First-principles data

formula, space group, system, measured, functional, theoretical Eg [eV]
3R-MoSe2, R3m, "sheet, 1 layer", "MoSe2 (R3m): optical gap = 1.54 eV (nanostructure, 1 layer, photoluminescence)", MS2, 1.5